{"formula": "ordered Si0.125Ge0.875", "sg": "#115", "xc": "HSE06 hybrid DFT", "remark": "without LO-TO splitting", "maximum zone-center phonon frequency (no LO-TO splitting) [cm-1]": 404}
{"formula": "Ti3MoGe2", "sg": "#10", "xc": "HSE12s+SOC", "DOS near EF (about ±0.4 eV) [states/eV per atom]": 0.578}
{"formula": "Na2ZnSnS4", "sg": "#121", "xc": "PET-OMAD-S+D3(BJ) (machine-learned potential)", "formation energy per atom [eV/atom]": -0.87}
{"formula": "sulvanite-type Cu3NbTe4", "xc": "PET-MAD-S 1.6 (machine-learned potential)", "average κL at 300 K [W/m-K]": 6.192, "κl,avg (300 K, no isotope scattering) [W/m-K]": 6.324}
{"formula": "ZrNb3N4", "sg": "Pm-3m", "xc": "PET-MAD-S 1.6 (machine-learned potential)", "average volume per atom [Å3/atom]": 11.1}
{"formula": "ZrMo2O8", "sg": "#15", "case": "-2.4% uniaxial strain along [010]", "xc": "mTASK", "calculated direct band gap [eV]": 3.963}
{"formula": "AuAgSn", "sg": "P4/nmm", "xc": "PET-OMAD-S (machine-learned potential)", "formation energy per atom [eV/atom]": -0.12}
{"formula": "Ba2IrH5", "sg": "#107", "xc": "r2SCAN meta-GGA", "me* [mₑ]": 1.34}
{"formula": "Si3GeSn2", "sg": "#119", "xc": "r2SCAN+SOC", "calculated direct band gap [eV]": 0.397}
{"formula": "Ti3MoC2As2", "sg": "#156", "xc": "rSCAN", "calculated band gap [eV]": 0.00}
{"formula": "La2Co3Ge", "sg": "R-3m", "xc": "HSE06 hybrid DFT", "calculated band gap [eV]": 0.00}
{"formula": "HfGaZn", "sg": "Imma", "xc": "PET-OMat-S (machine-learned potential)", "average volume per atom [Å3/atom]": 16.7}
{"formula": "Sr3Ga4", "sg": "Immm", "xc": "vdW-DF3-opt2", "formation energy per atom [eV/atom]": -0.50}
{"formula": "CaRuRhAs2", "sg": "#119", "xc": "PET-MAD-S 1.6 (machine-learned potential)", "formation energy per atom [eV/atom]": -0.81}
{"formula": "MgGa2SeSTe2", "sg": "#1", "xc": "BEEF-vdW", "me* [mₑ]": 0.20}
{"formula": "Pb3Sn2Se4Te", "sg": "R3m", "xc": "LAK", "hole conductivity effective mass (directional harmonic mean) [mₑ]": 0.126}
{"formula": "TaPO5", "sg": "#129", "xc": "HSE06 hybrid DFT", "calculated direct band gap [eV]": 5.954}
{"formula": "MgIr2In", "sg": "#225", "xc": "r2SCAN meta-GGA", "DOS near EF (about ±0.2 eV) [states/eV per atom]": 0.263, "average band velocity magnitude at EF [10⁵ m/s]": 9.803, "unscreened plasma energy averaged over polarisation directions [eV]": 6.532, "bulk resistivity × MFP, directional mean [10⁻¹⁶ Ω m²]": 11.52}
{"formula": "AuCuGa2O4", "sg": "#187", "case": "at 4 GPa", "xc": "r2SCAN meta-GGA", "calculated band gap [eV]": 0.73}
{"formula": "zinc blende ZnS", "case": "+6.75% shear strain between [110] and [001]", "xc": "DFT (PBEsol)", "remark": "without LO-TO splitting", "maximum zone-center phonon frequency (no LO-TO splitting) [cm-1]": 284, "measured": "unstrained ZnS (F-43m): highest zone-centre phonon = 277 cm⁻¹ (Raman scattering at room temperature)"}
{"formula": "B3NP2", "sg": "Imm2", "case": "+3.6% uniaxial strain along [001]", "xc": "PET-OMAD-S (machine-learned potential)", "average κL at 300 K [W/m-K]": 120.4, "κl,avg (300 K, no isotope scattering) [W/m-K]": 125.9}
{"formula": "Ti2CuSn", "sg": "#123", "xc": "HSE12s", "average volume per atom [Å3/atom]": 16.6}
{"formula": "Cd3ZnS2Te2", "sg": "P3m1", "xc": "HSE06 hybrid DFT", "remark": "without LO-TO splitting", "maximum zone-center phonon frequency (no LO-TO splitting) [cm-1]": 307}
{"formula": "Cu3Al", "sg": "#139", "xc": "WC", "formation energy per atom [eV/atom]": -0.22, "measured": "Cu3Al (phase not stated): formation enthalpy = -16.8 kcal/mol (298 K)"}